{"formula": "hexagonal close-packed Pt", "xc": "DFT-PBEsol", "average v_F [10⁵ m/s]": 3.638}
{"formula": "NiMo4Zr3Hf6", "sg": "P63/mmc", "xc": "DFT-PBE", "computed gap between occupied and unoccupied bands at the sampled k-points (may overestimate the band gap, reported as 0 below 0.1 eV) [eV]": 0.00}
{"formula": "Zn2Na2SiSe", "sg": "P4mm", "case": "(001) biaxial strain, ε = -3%", "xc": "DFT-PBEsol", "lattice constant a [Å]": 4.035, "lattice parameter c [Å]": 7.215, "volumetric mass density [g/cm^3]": 4.012, "average nearest-neighbour interatomic distance [Å]": 2.650, "shortest Se–neighbor distance in the first coordination shell [Å]": 2.757, "first-shell Se bond distance (max.) [Å]": 2.967}
{"formula": "hcp Ni", "sg": "P63/mmc", "xc": "WC", "remark": "doubtful", "average v_F [10⁵ m/s]": 2.100}
{"formula": "GaNi4Tb", "sg": "P6/mmm", "xc": "DFT-PBE", "formation energy [eV/atom]": -0.4}
{"formula": "PtNi", "sg": "P3m1", "case": "(11-20) biaxial strain, ε = +0.8%", "xc": "DFT-PBE", "V/N [Å³ per atom]": 14}
{"formula": "Al2Y3", "sg": "P42/mnm", "case": "uniaxial strain ∥ [001]: +1.2%", "xc": "DFT (LDA)", "V/N [Å³ per atom]": 24}
{"formula": "SnGa", "sg": "P63/mmc", "xc": "DFT-PBE", "formation energy [eV/atom]": 0.1}
{"formula": "Ge2N2O", "sg": "Cmc21", "xc": "DFT-PBE", "V/N [Å³ per atom]": 14, "lab value": "volume = 13.68 Å³/atom (diffraction)"}
{"formula": "wurtzite AlSb", "case": "(0001) biaxial strain, ε = -3%", "xc": "GLLB-SC", "average electron effective mass [m_0]": 0.30, "lab value": "unstrained AlSb (zincblende, F-43m): electron mass = 0.39 m_e (X minimum)"}
{"formula": "Cr2BiSbO6", "sg": "R3", "xc": "PBE+U", "V/N [Å³ per atom]": 13}
{"formula": "ordered Sn0.2Si0.3Ge0.5", "sg": "I-4m2", "xc": "SevenNet-l3i5 (machine-learned potential)", "formation energy [eV/atom]": 0.0}
{"formula": "InAl2BN4", "sg": "P3m1", "xc": "GW (G₀W₀@PBE)", "computed smallest direct gap [eV]": 1.985}
{"formula": "GeBiGaS4", "sg": "I-4m2", "xc": "DFT-r2SCAN", "remark": "doubtful", "density of states within about 0.2 eV of the Fermi energy [states/eV per atom]": 0.066}
{"formula": "Sn2GeSi", "sg": "Cm", "xc": "PET-OMat-S (machine-learned potential)", "formation energy [eV/atom]": 0.1}
{"formula": "NbOsCo3Cu3", "sg": "P-4m2", "xc": "WC", "density of states within about 0.2 eV of the Fermi energy [states/eV per atom]": 1.112, "spin polarization near E_F [%]": -15.03, "largest single-site spin moment (m_max) [Bohr magnetons]": 0.856}
{"formula": "CdSnSbBi", "sg": "R3m", "xc": "DFT-r2SCAN", "density of states within about 0.2 eV of the Fermi energy [states/eV per atom]": 0.504}
{"formula": "Ga4AlAs5", "sg": "Imm2", "case": "-2.25% uniaxial strain along [100], other dimensions held", "xc": "GFN1-xTB (tight binding)", "strain energy [meV per atom]": 3.865, "longitudinal stress in uniaxial tension (+) or compression (−) [GPa]": -2.450}
{"formula": "In2ClBr", "case": "sheet, +3% biaxial strain in its plane", "xc": "DFT-r2SCAN", "remark": "doubtful", "CBM depth below vacuum [eV]": 2.6}
{"formula": "Ta2ZnBa3O9", "sg": "P-3m1", "xc": "TPSS", "computed smallest direct gap [eV]": 3.738}
{"formula": "In2Co9Eu", "sg": "P4/mbm", "xc": "PBE+U", "largest single-site spin moment (m_max) [Bohr magnetons]": 6.710}
{"formula": "Al2InSb3", "sg": "P1", "xc": "r²SCAN+D3(BJ)-ATM", "reciprocal of the direction-averaged inverse hole effective mass [m_0]": 0.160}
{"formula": "PbK4CTe", "sg": "R3m", "xc": "PBE+D3(BJ)", "volumetric mass density [g/cm^3]": 2.971, "average nearest-neighbour interatomic distance [Å]": 2.949, "lattice constant a [Å]": 5.468, "lattice parameter c [Å]": 32.60, "⟨d_NN⟩ (Te site, 7-fold coordination) [Å]": 3.433}
{"formula": "Ti2CN", "sg": "Pmm2", "case": "(100) biaxial strain, ε = -1.2%", "xc": "DFT-PBE", "V/N [Å³ per atom]": 10}
{"formula": "ordered MoGe0.5Si1.5", "sg": "Amm2", "xc": "DFT-r2SCAN", "V/N [Å³ per atom]": 14}
{"formula": "ordered PtNiGe0.5Si1.5", "sg": "Pm", "case": "+1.5% axial strain along [010] at fixed cross-section", "xc": "DFT-PBEsol", "density of states within about 0.2 eV of the Fermi energy [states/eV per atom]": 0.245, "strain energy [meV per atom]": 2.347, "longitudinal stress in uniaxial tension (+) or compression (−) [GPa]": 3.572}
{"formula": "TiWGe", "sg": "P-62m", "xc": "SCAN", "density of states within about 0.2 eV of the Fermi energy [states/eV per atom]": 0.781}
{"formula": "RuFe", "sg": "Pm-3m", "xc": "DFT-PBEsol", "magnetic moment [μB per atom]": 1.4}
{"formula": "CsI", "sg": "P63/mmc", "case": "under 1 GPa pressure", "xc": "PBE+D4", "shear modulus (VRH average) [GPa]": 2.97, "Young's modulus (Voigt–Reuss–Hill average) [GPa]": 8.32, "C11 [GPa]": 13.90, "C12 [GPa]": 13.30, "C13 [GPa]": 12.96, "lab value": "CsI (CsCl type, Pm-3m) at ambient pressure: shear modulus = 7.3 GPa; CsI (cubic, Pm-3m) at ambient pressure: Young's modulus = 18 GPa (293 K, polycrystal average from single-crystal data)"}
{"formula": "SrS", "sg": "Fm-3m", "case": "on the lattice of CaS", "xc": "DFT-PBEsol", "remark": "without LO-TO splitting", "ω_max(Γ) [cm^-1]": 256, "lab value": "unstrained SrS (NaCl type, Fm-3m): zone-centre TO phonon = 194 cm⁻¹"}
{"formula": "Rb4Ni2O5", "sg": "P21/c", "xc": "PBE+U", "magnetic moment [μB per atom]": 0.0}
{"formula": "TiPbN2", "sg": "R-3m", "xc": "MACE-MPA-0 (machine-learned potential)", "shear modulus (VRH average) [GPa]": 72.67, "Young's modulus (Voigt–Reuss–Hill average) [GPa]": 184.3, "C11 [GPa]": 279.6, "C12 [GPa]": 94.13, "C13 [GPa]": 77.20, "C33 [GPa]": 173.3}